Calculated properties

At the PBE0@PBE level, cubic Li4OS (P-43m) shows a calculated VBM–CBM gap of 4.50 eV.
According to PET-MAD-S 1.6 (machine-learned potential), rhombohedral NbSi4C5 (R3m) has a volume per atom of 11.1 Å^3/atom.
At the PET-OMat-S (machine-learned potential) level, a 2D form of ordered W0.5Mo0.5S2 (biaxial in-plane strain ε = +1%) shows a softest optical mode frequency at q = 0 (negative if unstable) of 140.1 cm⁻¹.
At the SevenNet-l3i5 (machine-learned potential) level, tetragonal BNbO4 (I4_1/amd) shows a softest optical mode frequency at q = 0 (negative if unstable) of 141.9 cm⁻¹.
At the DFT-PBE level, Rb5Cl4I (P4/mmm) (on the lattice of Cs5Cl4I) shows a softest optical mode frequency at q = 0 (negative if unstable) of -27.18 cm⁻¹.
According to DFT (LDA), orthorhombic Mn2CoNi (Pmmm) (ε_biax = -1% in the (001) plane) has a net magnetization of 0.00 μB/atom.
At the DFT-r2SCAN level, SnGeSi2O8 (P1) (-0.75% uniaxial strain along [001]) (remark: doubtful) shows a hole effective mass (harmonic mean over directions) of 6.139 m0.
At the PBE0 level, monoclinic ordered Mg0.5Zn0.5O (Cm) shows a calculated VBM–CBM gap of 4.38 eV. Experimentally, Mg0.5Zn0.5O (alloy) has a band gap of 4.5 eV (film, metastable solid solution).
According to PBE+U, tetragonal Ca2MnSn2O7 (P-42_1m) has a net magnetization of 0.00 μB/atom.
According to DFT-HSE06, Al2BP3 (P3m1) (on the lattice of Ga2BP3) has a calculated VBM–CBM gap of 1.75 eV.
At the PBE+D3 level, rhombohedral BiSbSe2Te (R3m) (ε_biax = -1.2% in the (0001) plane) shows a calculated smallest direct gap of 0.374 eV. In experiments on unstrained BiSbSe2Te (tetradymite solid solution, R-3m), the band gap is 0.3 eV (77 K, scanning tunneling spectroscopy).
According to DFT (LDA), rhombohedral TiGe (R-3m) has a volume per atom of 17.8 Å^3/atom.
At the DFT-PBEsol level, O3-sodium chromium oxide (R-3m) (remark: not the ground state) shows a calculated VBM–CBM gap of 1.17 eV.
At the SevenNet-0 (machine-learned potential) level, trigonal barium cadmium tantalate (P-3m1) (ε_biax = +1.5% in the (0001) plane) shows a volume per atom of 15.3 Å^3/atom.
According to DFT-r2SCAN, monoclinic hafnium orthosilicate (P2) has a total (electronic + ionic) dielectric constant of 5.8. Experimentally, HfSiO4 (amorphous) has a static permittivity of 15.
According to DFT (LDA), L12 Ni3Fe (Pm-3m) (+1% [001] uniaxial strain) has a calculated VBM–CBM gap of 0.00 eV.
At the DFT-r2SCAN level, rhombohedral GePbCSn (R3m) (remark: doubtful: it includes the strain energy of another functional's geometry) shows an E_f of 0.78 eV atom⁻¹.
According to DFT-PBE, Li2TaNbO6 (R3) (+4.5% uniaxial strain along [1-100]) (remark: doubtful) has a hole effective mass (harmonic mean over directions) of 2.041 m0.
According to PBE+U, monoclinic Li4Cr5Sn3O16 (Cm) has a net magnetization of 0.50 μB/atom.
At the SevenNet-0 (machine-learned potential) level, RbAgF3 (Pm-3m) (started as Pm-3m) shows a modulus of rigidity (Hill average) of 12.65 GPa, an E_VRH of 34.48 GPa, a second-order elastic constant C11 of 69.11 GPa, a second-order elastic constant C12 of 28.13 GPa, a second-order elastic constant C44 of 9.07 GPa and a Hill-averaged Poisson ratio of 0.362.
According to DFT-PBE, orthorhombic TiWO4 (Cmmm) (at the lattice parameters of TiVO4) has a density of states within about 0.2 eV of the Fermi energy of 0.618 states/eV per atom.
At the DFT-PBEsol level, cubic titania (Fm-3m) shows a hole effective mass (harmonic mean over directions) of 0.569 m0. As measured, TiO2 (anatase, I41/amd) has a hole mass of 0.8 m_e (298 K).
According to DFT-PBEsol, monoclinic CoVAsO6 (Cc) has a net magnetization of 0.33 μB/atom.
According to SCAN, cubic AgMgAuSn (F-43m) has an E_f of -0.24 eV atom⁻¹.